LuCr2Ga4 (space group I4/mmm, No. 139); DFT (r2SCAN); magnetic moment: 0.0 μB/atom
Rh2S3 (space group R-3c, No. 167); DFT (r2SCAN); magnetic moment: 0.0 μB/atom
CeIr2B2C (space group I4/mmm, No. 139); DFT-PBE; volume: 13 Å³/atom [experimental value: volume 12.79 Å³/atom (diffraction)]
Cs2AgBiBr6 double perovskite; an optimally tuned hybrid (PBE-based); tuned share of exact exchange at short range: 42.3 %; spread of the Wannier function that it's tuned on: 1.97 Å²